Simulation summary

Q: What does r2SCAN+rVV10 give for NaPb4Th (space group P4/mmm)?
A: The calculated electronic band gap is 0.00 eV.

Task: estimate the r2SCAN result for AlN: AlN with 1 Sc and 2 H added, and 1 Al removed, in charge state +2, structure cb8990.
Answer: E − E_start -0.51 eV

Q: What does r2SCAN give for LiPtSn2 (space group Fm-3m)?
A: The net magnetization is 0.00 μB per atom.

Q: What does r2SCAN+rVV10 give for GaAlWO6 (space group P312)?
A: The volume is 9.6 Å³/atom.

Q: What does r2SCAN give for the (010) surface of CrB-type calcium monosilicide (space group Cmcm)?
A: The work function Φ is 1.90 eV.

Task: estimate the r2SCAN result for the (110) surface of A15 Mo3Sn (space group Pm-3n).
Answer: γ_surf 2.35 J/m2

Task: estimate the r2SCAN result for Sm2Pd2Pb (space group P4/mbm).
Answer: D_calc 10.24 g/cm3, energy above the convex hull of competing phases -41 meV atom⁻¹ and DOS at E_F 0.55 per eV per atom

Task: estimate the r2SCAN+U (on a learned potential's structures, which DFT didn't relax again where its forces were small, with any size correction from that potential's own relaxations) result for Ac2CeO4S (space group R-3m) (ion: O, by: vacancy, directions: 1).
Answer: oxygen vacancy migration energy 0.21 eV

Q: What does r2SCAN give for CrSiTa (space group Pnma)?
A: The volume is 14.4 Å³/atom.

Q: What does r2SCAN give for Ga3Zr2 (space group Fdd2)?
A: The compression modulus is 122 GPa.

Q: What does r2SCAN give for Al6La2Tb (space group P6/mmm)?
A: The volume is 23.3 Å³/atom.

Task: estimate the r2SCAN result for ScMg2 (space group P4/nmm).
Answer: volume 23.3 Å³/atom

Q: What does VASP (PBE+U) give for Pt(100)|MgO|NiO at +1.5% strain?
A: The workfunction is 4.13 eV, the E_ord is 56.4 meV and the interfacial work of separation is 0.662 J/m2.

Task: estimate the VASP (PBEsol, Makov-Payne) result for a 4-coordinated vacancy neighboring one dopant atom in Mg-doped polar HfO2 for Δμ(O) = −4.5 eV.
Answer: first-electron trap depth 1.32 eV and U (correlation energy) 0.242 eV

Task: estimate the DD-r2SCANH with spin-orbit coupling result for F6PbTi (space group R-3m).
Answer: smallest vertical gap relative to the band gap E_g, both from DD-r2SCANH 0.14 eV

Task: estimate the BEEF-vdW result for BiF8LiZr (space group I-4).
Answer: D_calc 4.95 g/cm3

Q: What does HSE06 defect energies in mass action give for the 4H polytype of SiC containing 10^20.4 Al dopant atoms/cm³ after growth at 2200 °C in a 10^−1 bar hydrogen ambient with anion share 0.9 (remark: hydrogen from H2 or its compound with the anion, whichever gives it the lower chemical potential)?
A: The decimal logarithm of the hole number density per cubic centimetre is 19.55 and the dopant chemical potential relative to saturation is 0.113 eV.

Q: What does PBE give for AuCdPt2 (space group P2/m)?
A: The formation energy is -0.15 eV per atom.

Task: estimate the HSE06 result for AtNTh (space group P4/nmm).
Answer: calculated electronic band gap 3.57 eV

Experimentally, TiO2 (anatase, I41/amd) has a smallest direct gap of 3.5 eV.
Q: What does HSE06 give for α-PbO2-type titanium dioxide?
A: The calculated min. direct gap is 4.28 eV.

Task: estimate the r2SCAN+rVV10 result for the (10-10) surface of CoKS2 (space group P-3m1) (treated as non-magnetic).
Answer: γ_surf 0.52 J/m2

Q: What does the Hubbard-I limit (on PBEsol, with multiplets scaled to measurement) give for AlH6Pr (space group R-3m)?
A: The f-ion valence in the Hubbard-I approximation is 3 and the valence-band-to-f charge-transfer energy in the Hubbard-I approximation is 4.0 eV.

Q: What does RPBE give for the (10-12) surface of C3NbTi2 (space group P-3m1)?
A: The RPBE-calculated hydrogen adsorption energy ΔE_H* is -0.23 eV, the DFT-RPBE OH adsorption energy is 0.09 eV and the RPBE adsorption energy of H relative to that of OH is -0.32 eV.

Task: estimate the r2SCAN+rVV10 result for 1T-CNb2S2.
Answer: formation energy -1.05 eV per atom